DFT results

Task: estimate the DFT-PBEsol result for TiSiC<sub>2</sub> (No. 156).
Answer: lattice parameter along the a axis 3.176 Å and lattice parameter c 15.90 Å

Q: What does HSE06@PBE give for a freestanding sheet of Ga<sub>3</sub>Te<sub>2</sub>Se (No. 8) (2 layers)?
A: The computed direct gap E<sub>g</sub>,dir is 1.974 eV.
In experiments on Ga3Te2Se (alloy, C2/m), the band gap is 1.78 eV (nanostructure, room-temperature photoluminescence).

Task: estimate the DFT-r2SCAN result for the (010) surface of TaNbP2 (Pmm2) (8.3 Å film).
Answer: N(E) within ~0.2 eV of E<sub>F</sub> 0.541 states/eV per atom

Q: What does DFT (LDA) give for zinc-blende SiGe?
A: The enthalpy of mixing ΔH<sub>mix</sub> with respect to pure Fd-3m germanium and Fd-3m silicon is 21.55 meV atom⁻¹.

Task: estimate the HSE06@PBE result for B1 CsF.
Answer: computed band gap 7.52 eV
In experiments on it, the band gap is 10.0 eV.

Q: What does DFT (LDA) give for the (10-10) face of wurtzite GaN (8.3 Å film)?
A: The electron affinity (EA) is 4.31 eV.
In experiments on it, the electron affinity is 4.06 eV ((10-10) face, scanning tunnelling spectroscopy in vacuum).

Q: What does PBE+D4 give for the neutral point defect V<sub>In</sub> in α′-InAg<sub>3</sub> (32-atom cell) (remark: doubtful)?
A: The N(E) within ~0.4 eV of E<sub>F</sub> is 0.300 states/eV per atom.

Q: What does RPBE+D3 give for the (001) surface of SnGeO4 (P-421m) (6.1 Å film)?
A: The electron affinity (EA) is 6.26 eV.

Task: estimate the SevenNet-l3i5+D3(BJ) (machine-learned potential) result for the neutral v_{Al} defect (site 4 of 4) in Al4 S2 Se1 Te1 (#156) (32-atom simulation cell, with respect to the elemental phases).
Answer: formation enthalpy 0.42 eV

Task: estimate the DFT-PBE result for the (11-20) surface of 2H-AgCoO2 (P63/mmc) (5.8 Å film).
Answer: surface energy γ 1.24 J/m2

Q: What does HSE06@PBE give for the (001) face of B1 MgSe (10.9 Å film)?
A: The computed band gap is 2.93 eV.
Experimentally, bulk MgSe (zinc blende, F-43m) has a band gap of 4.05 eV (300 K).

Task: estimate the PET-OMAD-S (machine-learned potential) result for Ta<sub>4</sub>ZrC<sub>5</sub> (No. 71).
Answer: mean atomic volume 11.2 Å3/atom